Benchmark for corundum-type In2O3 (R-3c)

### Band gap
| source | value | notes |
|---|---|---|
| hybrid DFT (HSE06) | 2.74 eV | calculated |
| DFT (PBE) | 1.13 eV | calculated |
| GW (G0W0@PBEsol) | 2.32 eV | calculated |
| DD-RSH-CAM with spin-orbit coupling | 3.70 eV | calculated |
| PBE0 | 3.47 eV | calculated |
| DFT-LDA | 1.08 eV | calculated |
| DFT (PBEsol) | 1.09 eV | calculated |
| r2SCAN+rVV10 | 1.81 eV | calculated |
| GW (G0W0@r2SCAN) | 2.99 eV | calculated |
| TPSS | 1.26 eV | calculated |
| revPBE+D3(BJ) | 1.21 eV | calculated |
| DD-r2SCANH with spin-orbit coupling | 3.62 eV | calculated |
| HSE06@PBE | 2.64 eV | calculated |
| SCAN | 1.66 eV | calculated |
| measured | 3.7 eV | optical gap, corundum (α) |
| measured | 3.0 eV | corundum type, approximate |
| measured | 3.08 eV | optical gap, rhombohedral (corundum-type), from the matched diffraction card and hexagonal indexing, powder, UV-visible absorption |

### Lattice constant a
| source | value | notes |
|---|---|---|
| DFT (PBE) | 5.575 Å | calculated |
| DFT-LDA | 5.462 Å | calculated |
| hybrid DFT (HSE06) | 5.492 Å | calculated |
| DFT (r2SCAN) | 5.518 Å | calculated |
| DFT (PBEsol) | 5.518 Å | calculated |
| measured | 5.487 Å | α, corundum |
| measured | 5.49 Å | corundum type |

### Highest zone-center phonon (calculated without LO-TO splitting)
| source | value | notes |
|---|---|---|
| SevenNet-0 (machine-learned potential) | 547.5 cm⁻¹ | calculated |
| DFT-LDA | 605.4 cm⁻¹ | calculated |
| DFT (PBEsol) | 588.8 cm⁻¹ | calculated |
| DFT (PBE) | 566.2 cm⁻¹ | calculated |
| PET-MAD-S 1.6 (machine-learned potential) | 610.9 cm⁻¹ | calculated |
| PBEsol+D3(BJ) | 587.1 cm⁻¹ | calculated |
| r2SCANh | 626 cm⁻¹ | calculated |
| r2SCAN+D3(BJ) | 618.3 cm⁻¹ | calculated |
| PW91 | 569.1 cm⁻¹ | calculated |
| PET-OMAD-S (machine-learned potential) | 584.4 cm⁻¹ | calculated |
| PBE0 | 623 cm⁻¹ | calculated |
| DFT (r2SCAN) | 610.8 cm⁻¹ | calculated |
| measured | 590 cm⁻¹ | the highest Raman-active mode, of Eg symmetry, at room temperature, by Raman scattering, on a powder |

### Bulk modulus
| source | value | notes |
|---|---|---|
| SevenNet-l3i5 (machine-learned potential) | 150.6 GPa | calculated |
| PET-MAD-S 1.6 (machine-learned potential) | 171.6 GPa | calculated |
| MACE-MPA-0 (machine-learned potential) | 151.8 GPa | calculated |
| DFT (PBE) | 150.2 GPa | calculated |
| the RPA on the bulk modulus (on r2SCAN's orbitals) | 177 GPa | calculated |
| r2SCAN+U | 176 GPa | calculated |
| PBEsol+D3(BJ) | 160 GPa | calculated |
| RPBE | 132.4 GPa | calculated |
| DFT-LDA | 174.8 GPa | calculated |
| DFT (r2SCAN) | 176 GPa | calculated |
| r2SCAN+rVV10 | 181 GPa | calculated |
| measured | 215.1 GPa | hexagonal |

### Formation energy
| source | value | notes |
|---|---|---|
| RPBE+D3 | -1.51 eV/atom | calculated |
| PBE0 | -1.632 eV/atom | calculated |
| PBEsol+D3(BJ) | -1.785 eV/atom | calculated |
| hybrid DFT (HSE06) | -1.607 eV/atom | calculated |
| PBEsol+D3 | -1.693 eV/atom | calculated |
| DFT (r2SCAN) | -1.83 eV/atom | calculated |
| DFT (PBE) | -1.537 eV/atom | calculated |
| SevenNet-0 (machine-learned potential) | -1.597 eV/atom | calculated |
| DFT (PBEsol) | -1.661 eV/atom | calculated |
| r2SCAN+rVV10 | -1.893 eV/atom | calculated |
| DFT-LDA | -1.914 eV/atom | calculated |
| SevenNet-l3i5+D3(BJ) (machine-learned potential) | -1.645 eV/atom | calculated |
| revPBE | -1.391 eV/atom | calculated |
| SevenNet-l3i5 (machine-learned potential) | -1.563 eV/atom | calculated |
| measured | -925.92 kJ/mol, or -1.9193 eV/atom | formation enthalpy, α, 298 K |

### Volume
| source | value | notes |
|---|---|---|
| HSEsol | 12.38 Å³/atom | calculated |
| WC | 13.05 Å³/atom | calculated |
| r2SCAN+rVV10 | 12.64 Å³/atom | calculated |
| PBE0 | 12.67 Å³/atom | calculated |
| DFT (r2SCAN) | 12.75 Å³/atom | calculated |
| DFT (PBE) | 13.25 Å³/atom | calculated |
| DFT-LDA | 12.56 Å³/atom | calculated |
| DFT (PBEsol) | 12.77 Å³/atom | calculated |
| r2SCAN+U | 12.75 Å³/atom | calculated |
| PBEsol+D3(BJ) | 12.82 Å³/atom | calculated |
| PW91 | 13.11 Å³/atom | calculated |
| PBE+D3(BJ) | 13.2 Å³/atom | calculated |
| CHGNet 0.3.0+D3(BJ) (machine-learned potential) | 12.96 Å³/atom | calculated |
| hybrid DFT (HSE06) | 12.68 Å³/atom | calculated |
| measured | 12.61 Å³/atom | diffraction |

### Lattice constant c
| source | value | notes |
|---|---|---|
| DFT (r2SCAN) | 14.59 Å | calculated |
| hybrid DFT (HSE06) | 14.56 Å | calculated |
| DFT (PBE) | 14.76 Å | calculated |
| DFT (PBEsol) | 14.54 Å | calculated |
| DFT-LDA | 14.37 Å | calculated |
| measured | 14.52 Å | corundum type |
| measured | 14.51 Å | α, corundum |
| measured | 14.493 Å | powder XRD |

### Density
| source | value | notes |
|---|---|---|
| r2SCAN+rVV10 | 7.29 g/cm³ | calculated |
| r2SCAN+U | 7.23 g/cm³ | calculated |
| DFT (PBE) | 6.96 g/cm³ | calculated |
| DFT (PBEsol) | 7.213 g/cm³ | calculated |
| PBE0 | 7.28 g/cm³ | calculated |
| DFT-LDA | 7.45 g/cm³ | calculated |
| r2SCANh | 7.31 g/cm³ | calculated |
| DFT (r2SCAN) | 7.23 g/cm³ | calculated |
| hybrid DFT (HSE06) | 7.27 g/cm³ | calculated |
| measured | 7.3115 g/cm³ | α, corundum |
| measured | 7.311 g/cm³ | hexagonal |
| measured | 7.31 g/cm³ | rhombohedral |